DFT results

Ga6N2P3As [P3m1], +1% biaxial strain in the (0001) plane
functional: GGA-PBEsol
lowest optical phonon frequency at Γ (imaginary shown as negative): 43.12 1/cm

Mg4S2SeTe [C2/m]
functional: PET-OMat-S (machine-learned potential)
atomic volume: 20.8 Å3/atom

BaNiSn2 [R-3m, no. 166]
functional: r²SCAN
lowest optical phonon frequency at Γ (imaginary shown as negative): 83.50 1/cm
ab-plane electron-phonon resistivity at 300 K: 16.91 micro-ohm cm
300 K lattice-scattering resistivity along c: 42.37 micro-ohm cm
electron-phonon interaction constant lambda: 0.281
electron MFP at 300 K: 10.10 nm

TaNbCN [Pmm2, no. 25]
functional: PET-OMat-S (machine-learned potential)
G_Hill: 185.8 GPa
polycrystalline Young's modulus (Hill): 462.0 GPa
Poisson's ratio (Hill): 0.243
isotropic aggregate V_P: 7.062 km/s
transverse sound velocity v_t of the polycrystalline aggregate: 4.113 km/s
elastic-constant Debye temperature T_D: 604.7 K

RbTaOIBr3 [P1]
functional: rVV10
atomic volume: 29.9 Å3/atom

Sc2GaAlN4 [I-4, no. 82]
functional: BEEF-vdW
m_h* (harmonic average over directions): 2.772 m_0

ZnSiO3 ilmenite
functional: r²SCAN
remark: doubtful
c-axis lattice thermal conductivity at 300 K: 8.862 W m⁻¹ K⁻¹

LiNCO [Cmcm, no. 63]
functional: r²SCAN+D4
ΔH_f: -0.31 eV per atom

GeSnC3 [R-3m]
functional: rVV10
atomic volume: 13.1 Å3/atom

beta-CoGa, +2% biaxial strain in the (111) plane
functional: DFT-LDA
atomic volume: 11.4 Å3/atom
experiment: unstrained CoGa (Pm-3m): volume 11.92 Å³/atom (diffraction)

CuAsS [P-3m1]
functional: DFT-LDA
atomic volume: 18.5 Å3/atom
experiment: CuAsS (Pnma): volume 19.35 Å³/atom (298 K, diffraction)

VPd2Pt [P4/mmm, no. 123], -2.4% biaxial strain in the (100) plane
functional: rSCAN
computed electronic band gap: 0.00 eV

Nb2Se [P4/nmm, no. 129]
functional: HSE06+D3(BJ)
atomic volume: 17.3 Å3/atom
experiment: Nb2Se (C2/m): volume 18.51 Å³/atom (diffraction)

MoRh2Al3 [P4/mmm]
functional: HSE
elastic tensor component C33: 301.3 GPa
elastic tensor component C44: 121.8 GPa
Poisson's ratio (Hill): 0.316

Au2ZrAl [P4/mmm, no. 123]
functional: PBEsol+SOC
remark: doubtful
average DOS within approximately ±0.2 eV of the Fermi level: 0.648 states/eV per atom

CrPdFe2Ni2 [Imm2, no. 44]
functional: HSEsol
remark: not the ground state
average DOS within approximately ±0.4 eV of the Fermi level: 0.307 states/eV per atom
spin polarisation near the Fermi level: -7.79 %
maximum atom-resolved spin moment: 3.700 μB